When PtHgCl6 [C2/m] (+1.5% uniaxial strain along [001]) is calculated with MACE-MPA-0+D3(BJ) (machine-learned potential), the volume per atom is 25 Å³ per atom.

When Sn4Au2Pd [R-3m] is calculated with DFT (PBEsol), the volume per atom is 23 Å³ per atom.

When Zn2Zr7HfMg2 [I4mm] (+3% uniaxial strain along [001]) is calculated with rVV10, the volume per atom is 22 Å³ per atom.

We ran r²SCAN+D3(BJ) on Ga2IBr [C2/m] and found that its volume per atom is 35 Å³ per atom.

We ran PET-MAD-S 1.6 (machine-learned potential) on Al3As2Sb [P3m1] (at 4 GPa) and found that its volume per atom is 24 Å³ per atom.

We ran rSCAN on BeMg3N2O [P4/mmm] and found that its volume per atom is 10 Å³ per atom.

When SnPbSSe [P2/m] (-0.8% biaxial strain in the (010) plane) is calculated with MACE-MPA-0 (machine-learned potential), the volume per atom is 27 Å³ per atom.

When W2Si [I4/mcm] is calculated with r²SCAN+SOC, the volume per atom is 14 Å³ per atom.

When ZnCoFeV [F-43m] is calculated with DFT (r2SCAN), the volume per atom is 11 Å³ per atom.

Experimentally, unstrained RuLaBa2O6 (P-1) has a volume of 15.59 Å³/atom (diffraction). We ran DFT (r2SCAN) on RuLaBa2O6 [R-3] (+1.5% biaxial strain in the (0001) plane) (remark: not the ground state) and found that its volume per atom is 16 Å³ per atom.

When In4GaP2Sb3 [R3m] (+2.4% biaxial strain in the (0001) plane) is calculated with DFT (r2SCAN), the volume per atom is 31 Å³ per atom.

We ran DFT (PBEsol) on RhIrBaO6 [P312] (+1% uniaxial strain along [0001]) and found that its volume per atom is 15 Å³ per atom.

In the lab, CrSi2 (P6422) at ambient pressure shows a volume of 12.02 Å³/atom (diffraction). When C40 CrSi2 (at 15 GPa) is calculated with PET-OMat-S (machine-learned potential), the volume per atom is 11 Å³ per atom.

When MgZn4O5 [I4/mmm] (+1.5% biaxial strain in the (100) plane) is calculated with rigid-ion Morse (force field), the volume per atom is 9 Å³ per atom.

We ran DFT (LDA) on AlMgNS [P4/mmm] and found that its volume per atom is 12 Å³ per atom.

When Zn5MgGeO8 [Immm] is calculated with DFT (r2SCAN), the volume per atom is 10 Å³ per atom.

When spinel Ga2ZnO4 (-1% uniaxial strain along [111]) is calculated with GFN1-xTB (tight binding), the volume per atom is 12 Å³ per atom.

We ran DFT (r2SCAN) on MoW4Ta2 [R-3m] (+1.6% uniaxial strain along [0001]) and found that its volume per atom is 16 Å³ per atom.

When Zn2CdSe2Te [P3m1] is calculated with DFT (r2SCAN), the volume per atom is 27 Å³ per atom.

We ran DFT (LDA) on Ni2PdVGe2 [P4mm] (at 15 GPa) and found that its volume per atom is 12 Å³ per atom.

We ran hybrid DFT (HSE06) on GaZnBa [P6_3/mmc] and found that its volume per atom is 30 Å³ per atom.

In the lab, NaCsS (P4/nmm) shows a volume of 30.43 Å³/atom (diffraction). When NaCsS [P6_3/mmc] is calculated with PET-OMAD-S (machine-learned potential), the volume per atom is 31 Å³ per atom.

When GaZn2AgSe4 [I-42m] (-1.2% uniaxial strain along [110]) is calculated with hybrid DFT (HSE06), the volume per atom is 24 Å³ per atom.

When Zn3CdS4 [R3m] is calculated with DFT (r2SCAN), the volume per atom is 21 Å³ per atom.

In the lab, K3OI (Pm-3m) shows a volume of 29.49 Å³/atom (diffraction). We ran DFT (LDA) on K3OI [Pm-3m] and found that its volume per atom is 27 Å³ per atom.

We ran B3LYP on SiGe [P3m1] and found that its volume per atom is 22 Å³ per atom.

We ran DFT (PBEsol) on CdTlNaS2 [C2/m] and found that its volume per atom is 25 Å³ per atom.

We ran DFT (r2SCAN) on Ru4FeMnTa2 [I4/mmm] and found that its volume per atom is 15 Å³ per atom.

We ran DFT (r2SCAN) on InZnAgTe2Se [P1] and found that its volume per atom is 30 Å³ per atom.

When Cd2ZnMgTe2Se2 [Cm] is calculated with MACE-MPA-0 (machine-learned potential), the volume per atom is 31 Å³ per atom.

When wolframite-type MoNiO4 (+2% biaxial strain in the (010) plane) is calculated with HSE12s (remark: not the ground state), the volume per atom is 11 Å³ per atom.

When SnV2 [I4/mmm] (at 3 GPa) is calculated with DFT (LDA), the volume per atom is 15 Å³ per atom.